Task: estimate the revPBE result for V3ZrSi2Ge2 (No. 6).
Answer: E_form -0.3 eV/atom

Task: estimate the MACE-MPA-0 (machine-learned potential) result for ZrHf3O8 (No. 121) (uniaxial strain ε = -1% along [001]).
Answer: E(ε) − E(0) 0.947 meV/atom and uniaxial stress (tension positive) -2.716 GPa

Task: estimate the PET-MAD-S 1.6 (machine-learned potential) result for NaAgO (F-43m) (-1% biaxial strain in the (001) plane).
Answer: frequency of the lowest Γ-point optical mode (negative values denote imaginary frequencies) 138.9 1/cm

Q: What does optB88-vdW give for Ag5CdSn2 (Pmm2) (remark: doubtful: it includes the strain energy of another functional's geometry)?
A: The E_form is 0.0 eV/atom.

Task: estimate the PET-MAD-S 1.6 (machine-learned potential) result for Cd7SeSTe5 (No. 8).
Answer: frequency of the lowest Γ-point optical mode (negative values denote imaginary frequencies) 23.46 1/cm

Q: What does SevenNet-0 (machine-learned potential) give for PdN6H12O4 (No. 12) (remark: doubtful: it includes the strain energy of another functional's geometry)?
A: The E_form is -0.4 eV/atom.

Task: estimate the vdW-DF2 result for GaAl2As3 (P-3m1).
Answer: E_form -0.1 eV/atom

Task: estimate the DFT (PBE) result for WHfO4 (No. 31) (-1.2% (001) biaxial strain).
Answer: largest Hf–ligand distance in the first coordination shell 2.128 Å and strain perpendicular to the (001) plane 1.536 %

Q: What does rVV10 give for hexagonal GST-147 (-2% (0001) biaxial strain)?
A: The lattice parameter a is 4.290 Å, the lattice constant c is 24.47 Å, the mass density is 6.186 g cm⁻³, the nearest-neighbor distance averaged over all atoms is 3.051 Å, the min. Ge–1NN distance is 3.030 Å and the largest Ge–ligand distance in the first coordination shell is 3.030 Å.
In experiments on unstrained GeSb4Te7 (hexagonal, P-3m1), a = 4.21, c = 23.65 Å. In experiments on unstrained GeSb4Te7 (trigonal, P-3m1), the density is 6.503 g/cm³ (calculated from lattice parameters).

Q: What does MACE-MPA-0 (machine-learned potential) give for Zn5MgO6 (No. 146) (remark: without LO-TO splitting)?
A: The top zone-centre optical mode is 506 1/cm.

Q: What does DFT (PBE) give for titanium (Ti) (No. 191) (under an applied pressure of 8 GPa)?
A: The mean atomic volume is 16 Å3/atom.
When Ti (P63/mmc) at ambient pressure is measured, the volume is 17.66 Å³/atom (diffraction).

Q: What does DFT (PBEsol) give for VTi2WO8 (No. 21) (uniaxial strain ε = +2.4% along [010])?
A: The largest V–ligand distance in the first coordination shell is 1.999 Å and the mean lateral strain ε_lat is -0.515 %.